With MACE-MPA-0 (machine-learned potential), we obtain for Sc2LuAlO6 [#146] a volume of 11.5 Å3/atom.

Calculations on ordered MoS0.5Se0.5Te [#8] with rVV10 yield a lattice parameter a of 27.72 angstrom, a cell length b of 3.440 angstrom, a cell parameter along the c axis of 5.937 angstrom, a density ρ of 6.669 g/cc, an average nearest-neighbour interatomic distance of 2.569 angstrom and a β (conventional cell) of 100.9 degrees.

With PBE, we obtain for CaF2-type PtGa2 a formation enthalpy of -0.53 eV per atom.

Calculations on Sc2S2Se [I-4m2] (at 1.5 GPa) with WC yield a volume of 23.2 Å3/atom.

As measured, Re (P63/mmc) has a density of 21.02 g/cm³ (at STP) and a = 2.76 Å (hexagonal). Calculations on hexagonal close-packed Re with PBEsol yield a density ρ of 21.24 g/cc, an average nearest-neighbour interatomic distance of 2.730 angstrom, a lattice parameter a of 2.751 angstrom, a cell parameter along the c axis of 4.441 angstrom and a ⟨d_NN⟩ (Re site, 12-fold coordination) of 2.741 angstrom.

Calculations on PbH2GeO4 [#122] (at 6 gigapascals) with PBEsol yield a volume of 10.9 Å3/atom.

With PBE, we obtain for NbVN2 [#174] a DOS within ~0.4 eV of E_F of 0.175 states/eV per atom.

Experimentally, HfO2 (P21/c) has a volume of 11.53 Å³/atom (diffraction). Calculations on rutile HfO2 with PBE yield a volume of 12.7 Å3/atom.

As measured, unstrained Mg2SiO4 (forsterite, Pnma) has a band gap of 8.8 eV (298 K, approximate value). Calculations on Mg2SiO4 [P-3m1] (+3% biaxial strain in the (10-10) plane) with LDA yield a calculated energy gap of 4.16 eV.

Calculations on CsBr [#225] (cell parameters taken from CsCl) with PBE+D3 yield an electron effective mass m* of 0.37 mₑ.

Calculations on ordered Sn0.5Ge0.5BiSbTe4 [#3] with PBE yield a lattice parameter a of 7.509 angstrom, a cell length b of 9.187 angstrom, a cell parameter along the c axis of 7.528 angstrom, a density ρ of 6.353 g/cc, an average nearest-neighbour interatomic distance of 2.938 angstrom and a β (conventional cell) of 109.4 degrees.

In the lab, unstrained ZrPdSn (AgAsMg type, F-43m) shows a density of 8.32 g/cm³ (powder, X-ray density). In the lab, unstrained ZrPdSn (F-43m) shows a = 6.321 Å (diffraction). With PBE, we obtain for ZrPdSn [F-43m] (+0.75% biaxial strain in the (111) plane) a lattice parameter a of 6.411 angstrom, a density ρ of 7.975 g/cc, an average nearest-neighbour interatomic distance of 2.759 angstrom, a shortest Sn–neighbor distance in the first coordination shell of 2.763 angstrom, a largest Sn–ligand distance in the first coordination shell of 2.781 angstrom and a strain component in the direction normal to (111) of -0.558 %.

Calculations on TaMo3Se8 [Imm2] (+1% biaxial strain in the (010) plane) with GFN1-xTB (tight binding) yield a volume of 19.8 Å3/atom.

With MACE-MPA-0+D3(BJ) (machine-learned potential), we obtain for 2H-GaSb (uniaxial strain ε = -0.5% along [0001]) a strain energy E_s of 0.230 meV per atom and a uniaxial tensile stress (negative in compression) of -0.524 GPa.

Calculations on AgCuGa2Se4 [#82] (+2% (001) biaxial strain) with PET-MAD-S 1.6 (machine-learned potential) yield a volume of 23.6 Å3/atom.

With PBE, we obtain for H2InTiO4 [#6] a volume of 9.7 Å3/atom.

With r²SCAN, we obtain for ordered SrTi0.5Zr0.5O3 [#123] a calculated direct band gap of 2.926 eV.

Calculations on Pt5ZnSi [#123] with LDA yield a formation enthalpy of -0.47 eV per atom.

With PBE+D3(BJ), we obtain for CdI2-type HfSe2 (+1.5% (0001) biaxial strain) a strain component in the direction normal to (0001) of -0.606 %.

Calculations on Cu2CoGa [#225] with PBEsol yield a volume of 11.6 Å3/atom.

Calculations on ordered W0.5Mo0.5 [#47] (-3% (100) biaxial strain) with MACE-MPA-0 (machine-learned potential) yield a strain energy E_s of 58.48 meV per atom and an average in-plane stress (tensile positive) of -20.15 GPa.

Calculations on Cs2In2Br3F3 [#160] with LDA yield an electron effective mass m* of 0.59 mₑ.

With rev-vdW-DF2, we obtain for MoZn3 [#221] (remark: doubtful) a Fermi velocity averaged over the Fermi surface of 4.600 10⁵ m/s.

Calculations on Ni2Al [#164] (-1% (11-20) biaxial strain) with MEAM (force field) (remark: doubtful: this method may have relaxed the cell to another structure than the given one) yield a volume of 11.4 Å3/atom.

Calculations on ordered Sc0.5In0.5N [#166] (uniaxial strain ε = -4.5% along [0001]) with RPBE yield a lowest Γ-point phonon frequency excluding acoustic modes (imaginary reported as negative) of 138.2 cm⁻¹.

Experimentally, TlPbI3 (Cmcm) has a volume of 40.81 Å³/atom (diffraction). With BLYP, we obtain for TlPbI3 [Pm-3m] a volume of 55.2 Å3/atom.

With HSE06+D3(BJ), we obtain for In2GaPAs2 [#156] a calculated direct band gap of 0.268 eV.

As measured, AlAs (F-43m) has a shear modulus of 44 GPa, a Young's modulus of 116 GPa and a Poisson's ratio of 0.27. With MACE-MPA-0 (machine-learned potential), we obtain for rock salt AlAs a G_H of 38.17 GPa, a VRH Young's modulus of 99.12 GPa, an elastic stiffness coefficient c11 of 152.7 GPa, an elastic stiffness coefficient c12 of 46.66 GPa, an elastic stiffness coefficient c44 of 30.56 GPa and a Poisson's ratio (Voigt–Reuss–Hill average) of 0.298.

Calculations on LaBiAl2O6 [#155] with PBE yield a calculated energy gap of 2.68 eV.

With MACE-MPA-0 (machine-learned potential), we obtain for W5Mo2N7 [#187] a volume of 9.9 Å3/atom.

Calculations on Ti4N4SO [Cm] (+1.12% shear strain between [001] and [010]) with PBE yield a calculated energy gap of 1.83 eV.

Measurements on Rh (Fm-3m) find a bulk modulus of 282 GPa (fcc). Calculations on Rh [#225] with PBEsol yield an incompressibility of 298 GPa.